Calculated properties

La6InSi2 (space group Immm, No. 71) by r²SCAN → theoretical density 5.88 g/cm3, energy relative to the most stable decomposition products 11 meV per atom, cohesive energy of the solid 4.49 eV atom⁻¹, DOS at the Fermi level 0.78 per eV per atom
NbSiO4 (space group I4_1/amd, No. 141) by r²SCAN → theoretical density 4.80 g/cm3, energy relative to the most stable decomposition products 101 meV per atom, cohesive energy of the solid 6.55 eV atom⁻¹
Zr36Al (space group P-3m1), no spin by r²SCAN → theoretical density 6.32 g/cm3, cohesive energy of the solid 5.57 eV atom⁻¹, DOS at the Fermi level 0.865 per eV per atom
CdAlAsSe (space group R3m, No. 160), Bi at the Se position by the study of a defect (r²SCAN+rVV10, against HSE06's band edges) → mid-gap defect formation energy in the most favourable chemical-potential limit 1.79 eV
AgHg2GaTe4 (space group I-42m, No. 121) by evGW0 → computed bandgap 0.48 eV
Nb5V2 (space group I4/mmm), (105) surface by r²SCAN → surface formation energy 2.25 J m-2
Ba2Ca(BO3)2 (space group C2/m) by HSE06 → average volume per atom 13.9 Å³ per atom [measured: volume 13.76 Å³/atom (diffraction)]
AgAsS2 (space group R-3) by HISS → computed HISS band gap 2.72 eV, computed smallest vertical gap relative to the band gap Eg, both from HISS 0.16 eV [measured: AgAsS2 (phase not stated): band gap 2.11 eV (295 K, indirect, polarization parallel to crystal axis, indirect absorption edge)]
Ruddlesden–Popper Sr3Ti2O7 (space group I4/mmm), gap: HSE06, wavelength: 589, thickness: 500 by r²SCAN with independent particles and HSE06's gap, where absorption reaches 1 per μm (remark: by direct transitions alone, 0.35 eV above the indirect gap) → photon energy at which the absorption coefficient reaches 1 μm⁻¹ 3.82 eV
argutite (GeO2) by HSE06 with spin-orbit coupling → computed bandgap 3.74 eV [measured: band gap 4.68 eV (rutile)]
CaTiSe2 (space group R-3m) by r²SCAN → maximum atomic magnetic moment μ_max 1.43 μB, saturation magnetisation μ_0M_s 0.00 T, energy change from FM to the most stable non-FM ordering -67 meV per magnetic atom
(010)-oriented CsYHgS3 surface (space group Cmcm, No. 63), atoms: as cut by r²SCAN+rVV10 → ionization energy (IE) calculated with a semilocal XC functional 3.05 eV, electron affinity Eea calculated with a semilocal XC functional 0.57 eV
Rh7Sn3 (space group C2/m), (11-2) surface by RPBE (remark: on (11−2), O next to Sn, H to Rh) → dissociative chemisorption energy of H2O with fragments on neighbouring sites at the RPBE level 0.36 eV
MnFeAl4 (space group P4/mmm, No. 123) by r²SCAN → average volume per atom 13.3 Å³ per atom
V2O5 (space group C2/m), Zr on V's site by the study of a defect (r²SCAN+rVV10, along one configuration coordinate) → full width at half maximum of the defect emission at 300 K 0.65 eV, total Huang-Rhys (HR) factor of the defect centre 13.5
(100)-oriented low-temperature tetragonal La2NiO4 surface by the study of adsorption in HSE06+D4 (starting from r²SCAN's structures) → energy of adsorption of OH from the D4-corrected HSE06 hybrid functional -0.03 eV